First-principles data

* monoclinic NdRbSiSe4 [No. 11]: r2SCAN+rVV10 shifted to the HSE06 gap refractive index at long wavelengths 2.32, electronic permittivity 5.39, refractive index at 589 nm 2.45, birefringence at long wavelengths 0.096, birefringence at 589 nm 0.125, Abbe number 13
* monoclinic SnHF5 [No. 15]: r2SCAN+rVV10 shifted to the HSE06 gap refractive index at long wavelengths 1.46, electronic permittivity 2.13, refractive index at 589 nm 1.47, birefringence at long wavelengths 0.063, birefringence at 589 nm 0.065, Abbe number 78
* tetragonal FeFr4SbCl12 [No. 123]: r2SCAN+U+rVV10 shifted to the HSE06 gap refractive index at long wavelengths 1.83, electronic permittivity 3.34, refractive index at 589 nm 1.97, birefringence at long wavelengths 0.016, birefringence at 589 nm 0.005, onset of direct absorption at 1 per μm 2.00 eV
* rhombohedral SnZrO3 [No. 148]: r2SCAN+rVV10 shifted to the HSE06 gap refractive index at long wavelengths 2.12, electronic permittivity 4.51, refractive index at 589 nm 2.22, birefringence at long wavelengths 0.142, birefringence at 589 nm 0.165, Abbe number 16
* monoclinic PtCu2Y2Sr2BaO10 [No. 8]: r2SCAN shifted to the HSE06 gap refractive index at long wavelengths 2.02, electronic permittivity 4.07, refractive index at 589 nm 2.06, birefringence at long wavelengths 0.104, birefringence at 589 nm 0.123, Abbe number 31
* GdBi2O4F [P4/mmm]: r2SCAN shifted to the HSE06 gap refractive index at long wavelengths 2.14, electronic permittivity 4.59, refractive index at 589 nm 2.22, birefringence at long wavelengths 0.010, birefringence at 589 nm 0.045, onset of direct absorption at 1 per μm 2.84 eV
* V2BrCl3 [C2/m]: r2SCAN+U+rVV10 shifted to the HSE06 gap refractive index at long wavelengths 1.89, electronic permittivity 3.56, refractive index at 589 nm 1.92, birefringence at long wavelengths 0.069, birefringence at 589 nm 0.078, Abbe number 35
* triclinic C8H14CdCl2N6O2 [No. 2]: r2SCAN+rVV10 shifted to the HSE06 gap refractive index at long wavelengths 1.69, electronic permittivity 2.87, refractive index at 589 nm 1.72, birefringence at long wavelengths 0.149, birefringence at 589 nm 0.161, Abbe number 39
* Ca2FeTeO6 [P-1]: r2SCAN+U shifted to the HSE06 gap refractive index at long wavelengths 1.97, electronic permittivity 3.86, refractive index at 589 nm 2.02, birefringence at long wavelengths 0.025, birefringence at 589 nm 0.033, onset of direct absorption at 1 per μm 3.28 eV
* cubic Mn3B7O13Cl: r2SCAN+U shifted to the HSE06 gap refractive index at long wavelengths 1.73, electronic permittivity 2.98, refractive index at 589 nm 1.74, Abbe number 66, onset of direct absorption at 1 per μm 5.87 eV, calculated onset above band gap 0.50 eV; vs experimental value: Mn3B7O13Cl (chambersite, orthorhombic, Pca21): refractive index = 1.737 (at 589 nm)
* tetragonal Al5AgTe8 [No. 111]: r2SCAN+rVV10 shifted to the HSE06 gap refractive index at long wavelengths 2.73, electronic permittivity 7.44, refractive index at 589 nm 3.05, birefringence at long wavelengths 0.036, birefringence at 589 nm 0.048, onset of direct absorption at 1 per μm 2.04 eV
* monoclinic TiMn2O6 [No. 12]: r2SCAN+U+rVV10 shifted to the HSE06 gap refractive index at long wavelengths 2.40, electronic permittivity 5.78, refractive index at 589 nm 2.53, birefringence at long wavelengths 0.518, birefringence at 589 nm 0.597, Abbe number 14
* monoclinic ordered Na1.5Li0.5PbO3 [No. 12]: r2SCAN shifted to the HSE06 gap refractive index at long wavelengths 1.99, electronic permittivity 3.95, refractive index at 589 nm 2.07, birefringence at long wavelengths 0.084, birefringence at 589 nm 0.094, Abbe number 14
* tetragonal SnAg2CaS4 [No. 121]: r2SCAN+rVV10 shifted to the HSE06 gap refractive index at long wavelengths 2.36, electronic permittivity 5.58, refractive index at 589 nm 2.66, birefringence at long wavelengths 0.022, birefringence at 589 nm 0.061, onset of direct absorption at 1 per μm 2.13 eV
* CsFeOsO6 [P312]: r2SCAN+U shifted to the HSE06 gap refractive index at long wavelengths 2.29, electronic permittivity 5.23, refractive index at 589 nm 2.71, birefringence at long wavelengths 0.228, birefringence at 589 nm 0.582, onset of direct absorption at 1 per μm 1.75 eV
* monoclinic TlFrSb [No. 12]: r2SCAN+rVV10 shifted to the HSE06 gap refractive index at long wavelengths 3.65, electronic permittivity 13.3, refractive index at 589 nm 3.18, birefringence at long wavelengths 1.678, birefringence at 589 nm 0.391, onset of direct absorption at 1 per μm 0.75 eV
* tetragonal CoMgLiF6 [No. 102]: r2SCAN+U shifted to the HSE06 gap refractive index at long wavelengths 1.52, electronic permittivity 2.30, refractive index at 589 nm 1.54, birefringence at long wavelengths 0.005, birefringence at 589 nm 0.005, Abbe number 33
* TlPt(SO4)2 [C2/m]: r2SCAN shifted to the HSE06 gap refractive index at long wavelengths 1.85, electronic permittivity 3.42, refractive index at 589 nm 1.91, birefringence at long wavelengths 0.062, birefringence at 589 nm 0.049, Abbe number 14
* monoclinic Tb2Tl3SbSe6 [No. 12]: r2SCAN+rVV10 shifted to the HSE06 gap refractive index at long wavelengths 3.19, electronic permittivity 10.2, refractive index at 589 nm 4.08, birefringence at long wavelengths 0.056, birefringence at 589 nm 0.370, onset of direct absorption at 1 per μm 1.80 eV
* monoclinic C4H4N2 [No. 14]: r2SCAN+rVV10 shifted to the HSE06 gap refractive index at long wavelengths 1.73, electronic permittivity 3.00, refractive index at 589 nm 1.77, birefringence at long wavelengths 0.279, birefringence at 589 nm 0.302, Abbe number 29
* 2H-tungsten disulphide: r2SCAN+rVV10 shifted to the HSE06 gap refractive index at long wavelengths 3.30, electronic permittivity 10.9, refractive index at 589 nm 3.86, birefringence at long wavelengths 0.705, birefringence at 589 nm 1.249, onset of direct absorption at 1 per μm 2.25 eV; vs experimental value: refractive index = 2.44 (layered, uniaxial, at 1550 nm, along c, spectroscopic ellipsometry), size of the birefringence = 1.31 (roughly, optically negative, for light of 1,550 nm, by spectroscopic ellipsometry, on exfoliated multilayer flakes); WS2 (3R, R3m): electronic permittivity = 6.8 (along c, 77 K, derived from reflectance at 0.83 um, liquid-nitrogen temperature)
* monoclinic MnAgTlBr4 [No. 11]: r2SCAN+U+rVV10 shifted to the HSE06 gap refractive index at long wavelengths 2.04, electronic permittivity 4.16, refractive index at 589 nm 2.11, birefringence at long wavelengths 0.097, birefringence at 589 nm 0.110, Abbe number 21
* rhombohedral Ca3SeO6 [No. 148]: r2SCAN shifted to the HSE06 gap refractive index at long wavelengths 1.80, electronic permittivity 3.24, refractive index at 589 nm 1.83, birefringence at long wavelengths 0.016, birefringence at 589 nm 0.017, Abbe number 44
* CaPbMnBr6 [P-31c]: r2SCAN+U+rVV10 shifted to the HSE06 gap refractive index at long wavelengths 2.00, electronic permittivity 4.01, refractive index at 589 nm 2.08, birefringence at long wavelengths 0.017, birefringence at 589 nm 0.017, Abbe number 19